Computed values

SnPdBa (space group P2₁/c); r2SCAN meta-GGA; CIELAB lightness L* 73; CIELAB a* (+ red, − green) 5; b* value 3; metric chroma C*ab 6
Bi₂AlKCs₂ (space group Ibam); r2SCAN+rVV10 shifted to the HSE06 gap; n(0) 2.85; optical dielectric constant 8.13; refractive index at 589 nm 3.42; long-wavelength Δn 0.196; optical birefringence at 589 nm 0.493; absorption threshold for vertical transitions at α = 1 μm⁻¹ 1.30 eV
Zn₂MgBi₃O₈ (space group P-1); r2SCAN meta-GGA; zz component of the Mg electric-field-gradient tensor in its principal axis system 2.23 ×10²¹ V/m²; asymmetry parameter η of the Mg EFG tensor 0.42; absolute value of eQV_zz/h at the magnesium nucleus 10.7 MHz; highest zero-field quadrupole resonance frequency of the Mg nuclei 3.11 MHz; zz component of the Zn electric-field-gradient tensor in its principal axis system -7.42 ×10²¹ V/m²; asymmetry parameter η of the Zn EFG tensor 0.70
ZnNi₂La₂ (space group P4/mbm); r2SCAN meta-GGA; width of the hyperbolic region 0.00 eV; average interband ε₂ between 800 and 2500 nm 47
ordered Mg₁.₅Zn₀.₅Sn (space group Ibam); r2SCAN meta-GGA; Zn 3d PDOS per atom integrated over occupied states 10; occupied Zn 3d band centre relative to EF -7.77 eV; Sn 5s PDOS per atom integrated over occupied states 1.8; occupied Sn 5s band centre relative to EF -7.67 eV; Sn 5p PDOS per atom integrated over occupied states 4.2; occupied Sn 5p band centre relative to EF -2.65 eV
Ag₄Y₃La (space group P4/mmm); r2SCAN meta-GGA; average Bader volume per La atom 24.0 Å3; average Bader volume per Y atom 17.6 Å3; average Bader volume per Ag atom 30.5 Å3
Sm₉Sb₅O₅ (space group P4/n); r2SCAN meta-GGA; volume per atom 24.2 Å3/atom; vs experiment: volume 23.80 Å³/atom (296 K, diffraction)
ScRbHBP₂O₉ (space group P-1); r2SCAN shifted to the HSE06 gap; refractive index at 589 nm in a direction 27° from the b axis 1.60; refractive index at 589 nm at 34° to the c axis 1.61; refractive index n at 17° from [100] (λ = 589 nm) 1.62